{"formula": "Mn2Fe3Co2Pt", "sg": "C2/m", "xc": "vdW-DF2", "magnetic moment [Bohr magnetons per atom]": 2.12}
{"formula": "monoclinic Cr2ZrTiN4", "sg": "#12", "case": "parallel (FM) spin order", "xc": "LDA (VWN)", "magnetic moment [Bohr magnetons per atom]": 0.50}
{"formula": "monoclinic Cu2VTe3", "sg": "#11", "xc": "rev-vdW-DF2", "magnetic moment [Bohr magnetons per atom]": 0.21}
{"formula": "tetragonal Fe2Pd9Bi", "sg": "#139", "case": "under 7.5 GPa", "xc": "PBEsol", "remark": "not the ground state", "magnetic moment [Bohr magnetons per atom]": 0.73}
{"formula": "hexagonal MnNi6Zn", "sg": "#187", "case": "uniaxially strained by -1.2% along [1-100]", "xc": "PBEsol", "magnetic moment [Bohr magnetons per atom]": 0.70}
{"formula": "Fe2Pt3Pd2", "sg": "C2/m", "case": "spins parallel", "xc": "LDA", "magnetic moment [Bohr magnetons per atom]": 1.01}
{"formula": "Mn3Fe2Co", "sg": "Pm", "xc": "r²SCAN", "magnetic moment [Bohr magnetons per atom]": 3.02}
{"formula": "rhombohedral BaNiTe2O8", "sg": "#148", "xc": "r²SCAN", "magnetic moment [Bohr magnetons per atom]": 0.17}
{"formula": "IrCo5", "sg": "P-62m", "xc": "BEEF-vdW", "magnetic moment [Bohr magnetons per atom]": 1.41}
{"formula": "orthorhombic Co5Ni3Pt2", "sg": "#38", "case": "shear strain of +4.5% between the [010] and [001] directions", "xc": "PBEsol", "magnetic moment [Bohr magnetons per atom]": 1.13}
{"formula": "monoclinic Sc2CrMnCSi2", "sg": "#8", "case": "Cm ordering, 33% unlike pairs", "xc": "AM05", "magnetic moment [Bohr magnetons per atom]": 0.11}
{"formula": "trigonal U2N2S", "sg": "#164", "xc": "r2SCAN-L", "magnetic moment [Bohr magnetons per atom]": 0.80}
{"formula": "CsVAs2O7", "sg": "C2", "case": "+4.5% biaxial strain in the (010) plane, other dimensions held", "xc": "vdW-DF-cx", "magnetic moment [Bohr magnetons per atom]": 0.18}
{"formula": "monoclinic C4H8CuN2O4", "sg": "#14", "case": "under 2 GPa", "xc": "PBEsol+D3(BJ)", "magnetic moment [Bohr magnetons per atom]": 0.05}
{"formula": "monoclinic Ir5Mn", "sg": "#6", "case": "under 4 GPa", "xc": "r²SCAN", "magnetic moment [Bohr magnetons per atom]": 0.40}
{"formula": "orthorhombic Zr2VN3", "sg": "#71", "case": "uniaxial strain ∥ [100]: +1%, transverse dimensions constant", "xc": "r²SCAN", "magnetic moment [Bohr magnetons per atom]": 0.34}
{"formula": "Sc2MnCdC", "sg": "P4/mmm", "case": "on the lattice of Sc2MnAuC", "xc": "HSE06", "magnetic moment [Bohr magnetons per atom]": 0.66}
{"formula": "orthorhombic Pt4PdNi", "sg": "#65", "xc": "SOGGA", "magnetic moment [Bohr magnetons per atom]": 0.22}
{"formula": "tetragonal Pd9Ni2Au", "sg": "#123", "case": "under 6 GPa", "xc": "mBEEF", "magnetic moment [Bohr magnetons per atom]": 0.38}
{"formula": "FeZnPb2O6", "sg": "R3", "xc": "TASK", "magnetic moment [Bohr magnetons per atom]": 0.41}
{"formula": "hexagonal VPt3", "sg": "#194", "case": "in the ferromagnetic phase", "xc": "r²SCAN", "magnetic moment [Bohr magnetons per atom]": 0.28, "measured": "VPt3 (Pm-3m): saturation moment per atom = 0.025 μB (4.2 K, high-field magnetization to 150 kOe)"}
{"formula": "tetragonal Fe7Pt2Ni5", "sg": "#123", "xc": "AM05", "magnetic moment [Bohr magnetons per atom]": 1.62}
{"formula": "triclinic VN4", "sg": "#2", "xc": "LDA+SOC", "remark": "not the ground state", "magnetic moment [Bohr magnetons per atom]": 0.31}
{"formula": "NiAg2Mn2O6", "sg": "R3", "case": "at 4 GPa", "xc": "rMS-RPBEl", "magnetic moment [Bohr magnetons per atom]": 0.18}
{"formula": "rhombohedral LiRuSi2O6", "sg": "#146", "xc": "r²SCAN", "magnetic moment [Bohr magnetons per atom]": 0.10}
{"formula": "orthorhombic CuNi", "sg": "#51", "case": "with the lattice vectors of CuPt", "xc": "PBEsol", "magnetic moment [Bohr magnetons per atom]": 0.17}
{"formula": "rhombohedral RuCo3Ni3", "sg": "#160", "xc": "r2SCAN+rVV10", "magnetic moment [Bohr magnetons per atom]": 1.21}
{"formula": "trigonal Nb2MoReSe8", "sg": "#156", "case": "with the lattice vectors of Nb2MoReS8", "xc": "HSE06", "remark": "doubtful: the cells may be in different spin or electronic states, so their differences needn't come from the stated change", "magnetic moment [Bohr magnetons per atom]": 0.06}
{"formula": "L12 TmIn3", "xc": "HISS", "magnetic moment [Bohr magnetons per atom]": 0.25}
{"formula": "tetragonal Pt5NiAu4", "sg": "#123", "xc": "PBEsol", "magnetic moment [Bohr magnetons per atom]": 0.15}
{"formula": "tetragonal BeMnS2", "sg": "#122", "case": "under 1.5 GPa", "xc": "HSE06", "magnetic moment [Bohr magnetons per atom]": 0.00}
{"formula": "cubic Laves phase EuRh2", "case": "biaxially strained by -3.6% in the (001) plane, cell otherwise fixed", "xc": "HSE06", "magnetic moment [Bohr magnetons per atom]": 2.05}